DFT results

ordered Hg0.25Cd0.75S0.75Te0.25 (space group R3m, No. 160) / r2SCAN meta-GGA / unit-cell edge length a: 4.280 Å / unit cell dimension c: 42.08 Å / calculated density: 5.684 g cm⁻³ / ⟨d_NN⟩: 2.585 Å
Ga2InPAs2 (space group P3m1, No. 156), under biaxial strain of +1.5% in the (0001) plane / r2SCAN meta-GGA / elastic strain energy: 4.872 meV/atom / average in-plane stress (σ_xx + σ_yy)/2 (tensile > 0): 2.209 GPa
Nb5Cr (space group Cmmm, No. 65) / DFT (PBEsol) / atomic volume: 16.5 Å³ per atom
Ge6H18F2N2Pd (space group C2/m, No. 12) / r2SCAN+rVV10 / ΔH_f: -0.16 eV/atom
TiPdAu6 (space group C2/m, No. 12) / DFT (PBEsol) / atomic volume: 16.4 Å³ per atom
Mn5Te4 (space group I4/m), spins alternating (001) planes / DFT (PBEsol) / electronic density of states near the Fermi level (within about 0.4 eV): 0.983 states/eV per atom / maximum spin magnetic moment on a single atom: 2.323 Bohr magnetons / energy referenced to the solution from a ferromagnetic initial guess: 25.43 meV per Mn atom
ordered Ge0.8Si0.2C (space group R3m, No. 160) / LAK / electronic density of states near the Fermi level (within about 0.2 eV): 0.145 states/eV per atom
Y2Fe2In (space group Cmmm, No. 65), under biaxial strain of -1.6% in the (010) plane / DFT (PBEsol) / atomic volume: 19.7 Å³ per atom
AsS2 (space group C2/m, No. 12), uniaxial strain ∥ [010]: +2% / HSE06+D3 / calculated smallest valence-to-conduction band gap at the same k-point: 2.261 eV / hole eff. mass (directional harmonic avg.): 0.398 m_e / elastic strain energy: 2.269 meV/atom / σ (uniaxial, tension positive): 1.578 GPa
cadmium aluminum selenide (CdAl2Se4) (space group I-4, No. 82), fixed CdAl2S4 cell / r2SCAN meta-GGA / effective mass of electrons: 0.26 m_e
CrFCl2 (space group Immm) / vdW-DF-C09 / bulk modulus B_0: 48 GPa
ordered HfSi0.5Ge0.5O4 (space group I-4m2, No. 119) / SevenNet-l3i5+D3(BJ) (machine-learned potential) / elastic stiffness c44: 88.16 GPa / Poisson's ratio (Hill): 0.314 / polycrystalline P-wave velocity: 6.929 km s⁻¹ / transverse acoustic velocity v_T in polycrystalline form: 3.612 km s⁻¹ / Debye temperature from elastic constants: 537.0 K
ZnAc2O4 (space group I4/mmm, No. 139) / HSE06 hybrid DFT / atomic volume: 14.8 Å³ per atom
manganese monoxide (MnO) (space group R-3m, No. 166), under biaxial strain of -2.4% in the (0001) plane / rigid-ion Morse (force field) / atomic volume: 10.6 Å³ per atom; vs experiment: unstrained MnO (Fm-3m): volume 10.99 Å³/atom (diffraction)
ordered AlP0.4As0.2Sb0.4 (space group Imm2, No. 44) / DFT (PBEsol) / ΔH_f: -0.30 eV/atom
kesterite copper zinc tin selenide (space group I-4, No. 82), +4.5% shear, axes [100] and [001] / HSEsol / calculated smallest valence-to-conduction band gap at the same k-point: 0.604 eV; vs experiment: unstrained Cu2ZnSnSe4 (kesterite, I-4): band gap 1.0 eV (approximate value)
Au4MnTe4 (space group I-42m, No. 121) / HSE06 hybrid DFT / electronic density of states near the Fermi level (within about 0.2 eV): 0.367 states/eV per atom / near-E_F spin polarization: 17.70 % / maximum spin magnetic moment on a single atom: 4.538 Bohr magnetons
Co2Pt2PdNi (space group P4mm, No. 99), under biaxial strain of -1.5% in the (001) plane / r2SCAN meta-GGA / net magnetic moment μ: 1.00 Bohr magnetons per atom
Ni8Al (space group I4/mmm) / DFT-LDA / electronic density of states near the Fermi level (within about 0.2 eV): 1.489 states/eV per atom / near-E_F spin polarization: -46.47 % / maximum spin magnetic moment on a single atom: 0.357 Bohr magnetons
Al3P2As (space group P3m1, No. 156) / DFT-LDA / bulk modulus B_0: 85 GPa
PdNb2Se6 (space group C2/m) / r2SCAN+D3(BJ) / mean bond length between the Nb site and its 6 nearest neighbours: 2.602 Å
Cu4AgSn (space group C2, No. 5) / DFT-LDA (remark: doubtful: it includes the strain energy of another functional's geometry) / ΔH_f: 0.06 eV/atom
CaNbVO6 (space group Cm, No. 8) / r2SCAN meta-GGA (remark: doubtful) / hole eff. mass (directional harmonic avg.): 4.094 m_e
CsKReBr6 (space group F-43m, No. 216) / r2SCAN meta-GGA (remark: not the ground state; doubtful) / effective mass of electrons: 1.50 m_e
C8H8N18O8 (space group P-1, No. 2), under biaxial strain of +1% in the (001) plane / rVV10 / atomic volume: 10.2 Å³ per atom; vs experiment: unstrained C8H8N18O8 (P-1): volume 10.31 Å³/atom (85 K, diffraction)
Pb4SbBr5 (space group C2/m, No. 12), fixed Ba4SbBr5 cell / r2SCAN meta-GGA / calculated electronic band gap: 0.72 eV
Ni2GeO4 (space group Fd-3m), -1.5% uniaxial strain along [110] / r2SCAN meta-GGA / atomic volume: 9.9 Å³ per atom
ZrMoCN (space group R3m, No. 160) / r2SCAN meta-GGA / atomic volume: 11.3 Å³ per atom
NbWSn2Te8 (space group Pmm2, No. 25) / r2SCAN+rVV10 / atomic volume: 29.2 Å³ per atom
Mg2Cd2HgTe5 (space group Cm), +1% biaxial strain in the (001) plane / TPSS / calculated electronic band gap: 1.13 eV
RbIrS2 (space group P-3m1, No. 164) / MACE-MPA-0+D3(BJ) (machine-learned potential) / lowest zone-center optical phonon frequency (negative if imaginary): 77.72 cm⁻¹
Zr6FeIn5 (space group Immm) / PET-OMat-S (machine-learned potential) / Hill-averaged shear modulus G_H: 33.98 GPa / Hill-averaged Young's modulus: 90.30 GPa / Poisson's ratio (Hill): 0.329 / polycrystalline P-wave velocity: 4.174 km s⁻¹ / transverse acoustic velocity v_T in polycrystalline form: 2.109 km s⁻¹ / Debye temperature from elastic constants: 253.8 K